{"formula": "ordered ZnTe0.5Se0.5", "sg": "P3m1, trigonal", "xc": "PW91", "hole effective mass m_h* harmonically averaged over directions [mₑ]": 0.219}
{"formula": "TiNbSi4", "sg": "Amm2, orthorhombic", "xc": "PBEsol", "volume [Å³ per atom]": 14.3}
{"formula": "InGaAl2P4", "sg": "P3m1, trigonal", "case": "P3m1 atomic arrangement with 30% mixed pairs", "xc": "GFN1-xTB (tight binding)", "total energy with respect to the P3m1 configuration with 40% unlike-atom pairs [meV atom⁻¹]": 17.46}
{"formula": "B2 CdAu", "xc": "AM05", "calculated E_g [eV]": 0.00}
{"formula": "hexagonal CdS", "case": "-0.8% axial strain in the [11-20] direction", "xc": "PBE0", "calculated E_g [eV]": 2.71, "experimental value": "unstrained CdS (greenockite, P63mc): band gap 2.4 eV"}
{"formula": "Mo3ReS8", "sg": "Pmm2, orthorhombic", "case": "-3% axial strain in the [100] direction", "xc": "optB88-vdW", "density of states within about 0.4 eV of the Fermi energy [states/eV per atom]": 0.216}
{"formula": "Li4PCl", "sg": "R-3m, rhombohedral", "case": "(0001) biaxial strain, ε_∥ = +2%, ε_⊥ = 0", "xc": "PBEsol", "average distance from each atom to its closest neighbor [Å]": 2.469, "shortest P–neighbor distance in the first coordination shell [Å]": 2.352, "maximum distance from P to its first-shell neighbors [Å]": 2.508}
{"formula": "GaFeO3", "sg": "R-3, rhombohedral", "case": "-3% axial strain in the [1-100] direction", "xc": "PBEsol", "magnetization M [μ_B/atom]": 0.00, "experimental value": "unstrained GaFeO3 (orthorhombic Pc2_1n, Pna21): saturation moment per atom 0.09 μB (ceramic, 5 K, vibrating sample magnetometry)"}
{"formula": "Li2Ag4ZnPb", "sg": "R-3m, rhombohedral", "xc": "PBE", "volume [Å³ per atom]": 18.0}
{"formula": "Cd4Hg2SSe5", "sg": "P3m1, trigonal", "case": "+1% axial strain in the [0001] direction", "xc": "PET-OMat-S (machine-learned potential)", "volume [Å³ per atom]": 29.7}
{"formula": "Tb3Co6Ge2", "sg": "Im-3m", "xc": "PBE", "cell length a [Å]": 8.823}
{"formula": "Sn3Pb3C4Ge2", "sg": "P3m1, trigonal", "xc": "LDA", "density of states within about 0.4 eV of the Fermi energy [states/eV per atom]": 0.223}
{"formula": "TaMoS2Se2", "sg": "Pm, monoclinic", "xc": "PBE+D3(BJ)", "E_form [eV/atom]": -0.89}
{"formula": "ordered PbCl0.4Br1.6", "sg": "P4/n, tetragonal", "xc": "PBEsol", "lowest q = 0 optical phonon frequency ν_opt (minus sign if imaginary) [cm⁻¹]": 18.09, "one-third of the trace of the high-frequency dielectric tensor": 6.266, "n_avg (long-wavelength limit, mean over directions)": 2.503}
{"formula": "ordered Hf0.5Ti0.5N", "sg": "P-3m1, trigonal", "xc": "PET-OMat-S (machine-learned potential)", "isotropic shear modulus μ (Hill approximation) [GPa]": 124.3, "VRH Young's modulus [GPa]": 316.2, "elastic tensor component C11 [GPa]": 392.7, "elastic tensor component C12 [GPa]": 94.66, "elastic tensor component C13 [GPa]": 160.7, "elastic tensor component C33 [GPa]": 505.0}
{"formula": "SnSi4C2Ge3", "sg": "Cm, monoclinic", "case": "-2% axial strain in the [001] direction", "xc": "SevenNet-l3i5 (machine-learned potential)", "strain energy per atom [meV atom⁻¹]": 2.731, "σ_uniaxial (tensile > 0) [GPa]": -2.445}
{"formula": "Sr2ZnS3", "sg": "Pnma", "case": "+2.4% biaxial strain in the (001) plane", "xc": "PBE", "maximum distance from S to its first-shell neighbors [Å]": 2.461, "strain along the (001) plane normal [%]": -1.748}
{"formula": "ordered Ge0.125Si0.875C", "sg": "Pm, monoclinic", "xc": "PET-OMAD-S+D3(BJ) (machine-learned potential)", "Debye temperature from elastic wave velocities [K]": 1038}
{"formula": "Si5C3Ge2", "sg": "I-4m2, tetragonal", "case": "under 4.5 GPa", "xc": "PBE", "ΔV/V_0 [%]": -3.179}
{"formula": "W3S5Se", "sg": "Cm, monoclinic", "case": "(001) biaxial strain, ε_∥ = +3%, ε_⊥ = 0", "xc": "PBE+D3(BJ)", "remark": "doubtful", "one-third of the trace of the high-frequency dielectric tensor": 12.26, "n_avg (long-wavelength limit, mean over directions)": 3.502}
{"formula": "Ti2NbVO8", "sg": "Pmmm", "xc": "PBEsol", "volume [Å³ per atom]": 10.6}
{"formula": "InC", "sg": "Fm-3m, cubic", "xc": "MACE-MPA-0 (machine-learned potential)", "polycrystalline longitudinal sound velocity [km/s]": 4.528, "shear sound speed (polycrystalline) [km/s]": 2.262, "Debye temperature from elastic wave velocities [K]": 310.3}
{"formula": "Ni", "sg": "Fm-3m", "xc": "PBE", "elastic tensor component C12 [GPa]": 158.7, "elastic tensor component C44 [GPa]": 129.8, "largest single-site spin moment (m_max) [μB]": 0.627, "shear sound speed (polycrystalline) [km/s]": 3.235, "Debye temperature from elastic wave velocities [K]": 485.3, "experimental value": "C12 150 GPa (rounded values), C44 125 GPa (cubic, single crystal, 298 K), ordered moment 0.6 μB (for Ni, reduced to saturation at 0 K), transverse speed of sound 3078 m/s, or 3.078 km/s (293 K, unmagnetised, hard), Debye temperature 390 K (bulk value)"}
{"formula": "KO4I", "sg": "I41/a", "xc": "PBE0@PBE", "calculated E_g [eV]": 5.21}